Experimentally, unstrained WS2 (3R, R3m) has a smallest direct gap of 2.06 eV (77 K, A exciton transition energy, exciton binding not added). We ran MN15 on rhombohedral tungsten disulphide (+3% [1-100]/[11-20] shear strain) and found that its theoretical smallest direct gap is 3.876 eV.
When tetragonal Ir<sub>4</sub>Zn<sub>3</sub>Si (space group I4/mmm, tetragonal) is calculated with PBEsol, the elastic constant C33 is 357.1 GPa, the elastic constant C44 is 117.1 GPa, the Poisson's ratio (Hill average) is 0.313, the longitudinal speed of sound in a polycrystal is 5.039 km/s, the transverse speed of sound in a polycrystal is 2.630 km/s and the elastic Debye temperature is 371.1 K.
When trigonal CaMgCo<sub>2</sub>Si<sub>2</sub> (space group P-3m1, trigonal) (at 3 gigapascals) is calculated with r²SCAN, the change in volume is -3.137 %.
We ran mBJ on β-O (space group R-3m) and found that its largest spin moment on one atom is 0.890 μB.
We ran TASK on orthorhombic Na<sub>2</sub>SiSe<sub>3</sub> (space group Cmc2<sub>1</sub>, orthorhombic) (-0.5% (001) biaxial strain) and found that its theoretical band gap is 3.70 eV.
When monoclinic PbZn<sub>4</sub>S<sub>3</sub>Se<sub>2</sub> (space group C2/m, monoclinic) is calculated with r²SCAN, the hole mass (harmonic mean over directions) is 0.340 m_e.
We ran PBEsol on Al₅GaInSb₇ (space group R3m) and found that its shear modulus (Hill average) is 27.85 GPa, its Young's modulus (Hill average) is 70.83 GPa, its elastic constant C11 is 93.59 GPa, its elastic constant C12 is 33.06 GPa and its elastic constant C13 is 27.92 GPa.
We ran r²SCAN on monoclinic Sn<sub>5</sub>GeSe<sub>6</sub> (space group C2/m, monoclinic) and found that its volume is 26.4 Å³/atom.
We ran r2SCAN+D3(BJ) on tetragonal Zr<sub>8</sub>Rh (space group I4/mmm, tetragonal) (keeping the Nb<sub>8</sub>Rh lattice) and found that its density of states within about 0.2 eV of the Fermi level is 1.109 states/eV per atom.
We ran PBEsol on ZrCo6Si6 (space group P6/mmm) (+2.25% shear strain between [1-100] and [0001]) and found that its density of states within about 0.4 eV of the Fermi level is 0.643 states/eV per atom, its energy relative to the unstrained cell is 2.373 meV/atom and its shear stress is 2.877 GPa.
We ran PBEsol on tetragonal In<sub>3</sub>PBi<sub>2</sub> (space group P4/mmm, tetragonal) and found that its energy of formation is 0.10 eV/atom.
We ran HSE06 on tetragonal Sr<sub>2</sub>HfSe<sub>4</sub> (space group I4/mmm, tetragonal) (keeping the Ba<sub>2</sub>HfSe<sub>4</sub> lattice) and found that its mean distance to the nearest neighbour is 2.773 Å and its mean distance from the Sr site to its 9 nearest neighbours is 3.519 Å.
When monoclinic Ag<sub>2</sub>CdSiS<sub>2</sub>Se<sub>2</sub> (space group C2, monoclinic) (+1.6% [010] uniaxial strain, lateral dimensions fixed) is calculated with HSE06, the mean electron mass is 0.18 m_e.
We ran r2SCANh on rhombohedral SrB<sub>2</sub>PbO<sub>6</sub> (space group R-3, rhombohedral) (+1.5% (0001) biaxial strain) and found that its theoretical smallest direct gap is 4.079 eV.
We ran r²SCAN on LaLuO3 (space group P3m1) (+0.8% biaxial strain in the (11-20) plane) (remark: doubtful) and found that its mean electron mass is 1.18 m_e.
We ran AM05 on hexagonal La<sub>6</sub>CoSn<sub>2</sub> (space group P-62m, hexagonal) (remark: doubtful: it includes the strain energy of another functional's geometry) and found that its energy of formation is -0.43 eV/atom.
We ran r²SCAN on triclinic Li<sub>2</sub>HPS<sub>4</sub> (space group P1, triclinic) and found that its volume is 18.8 Å³/atom.
We ran AM05 on orthorhombic MgZnSe<sub>2</sub> (space group Aem2, orthorhombic) (remark: doubtful: it includes the strain energy of another functional's geometry) and found that its energy relative to the I-42d order is 0.072 meV/atom.
We ran BEEF-vdW on tetragonal MnPd<sub>9</sub>Au<sub>2</sub> (space group P4/mmm, tetragonal) and found that its theoretical band gap is 0.00 eV.
When monoclinic Sr<sub>2</sub>AgAl (space group P2<sub>1</sub>/m, monoclinic) is calculated with PBEsol, the energy of formation is -0.20 eV/atom.
When cubic Zr<sub>4</sub>Au<sub>4</sub>AlGa<sub>3</sub> (space group P-43m, cubic) (+3% [001] uniaxial strain, lateral dimensions fixed) is calculated with r2SCAN+SOC, the energy relative to the unstrained cell is 10.14 meV/atom and the uniaxial stress, positive in tension is 5.128 GPa.
We ran MACE-MPA-0 (machine-learned potential) on Au4NiCd (space group P4/mmm) and found that its energy of formation is -0.02 eV/atom.
In the lab, Fe3Si (Fm-3m) shows a shear modulus of 88 GPa (experimental value quoted from Rausch and Kayser), a Young's modulus of 200 GPa (polycrystal, 293 K, flexural resonance) and a C11 of 232 GPa (single crystal, 293 K, ultrasonic). We ran optB86b-vdW on gupeiite (triiron silicide) and found that its density of states within about 0.2 eV of the Fermi level is 0.887 states/eV per atom, its mean Fermi velocity is 2.178 10⁵ m/s, its spin polarisation near the Fermi level is 5.77 %, its shear modulus (Hill average) is 103.3 GPa, its Young's modulus (Hill average) is 267.9 GPa and its elastic constant C11 is 298.7 GPa.
When Ti2PdAuGa4 (space group Amm2) is calculated with r²SCAN, the lattice constant a is 6.413 Å, the lattice constant b is 3.936 Å, the lattice constant c is 10.22 Å, the density is 8.727 g/cm³ and the mean distance to the nearest neighbour is 2.556 Å.
Experimentally, La (Fm-3m) has a volume of 37.13 Å³/atom (diffraction). When hexagonal close-packed lanthanum metal is calculated with PBEsol, the volume is 34.4 Å³/atom.
When tetragonal xenon(II) fluoride (XeF<sub>2</sub>) (space group I4/mmm, tetragonal) (+1.5% [001] uniaxial strain, lateral dimensions fixed) is calculated with rVV10, the hole mass (harmonic mean over directions) is 1.441 m_e, the energy relative to the unstrained cell is 0.763 meV/atom and the uniaxial stress, positive in tension is 0.772 GPa.
When Sr2NaAuO4 (space group P4/mmm) is calculated with r²SCAN, the energy of formation is -2.04 eV/atom.
We ran HSE06 on GdCuSTe (space group R-3m) and found that its largest spin moment on one atom is 6.870 μB.
When tetragonal CdCo<sub>2</sub>AsP (space group I4mm, tetragonal) is calculated with PBEsol, the volume is 14.1 Å³/atom.
We ran vdW-DF3-opt2 on monoclinic Cu<sub>2</sub>ZrTe<sub>3</sub> (space group P2<sub>1</sub>/m, monoclinic) and found that its density of states within about 0.4 eV of the Fermi level is 0.192 states/eV per atom.
When Co2PtPd (space group P4/mmm) is calculated with EAM (force field), the bulk modulus is 208 GPa.
We ran WC on cubic molybdenum(III) chloride (MoCl<sub>3</sub>) (space group Pm-3m, cubic) and found that its density of states within about 0.2 eV of the Fermi level is 1.183 states/eV per atom and its mean Fermi velocity is 3.917 10⁵ m/s.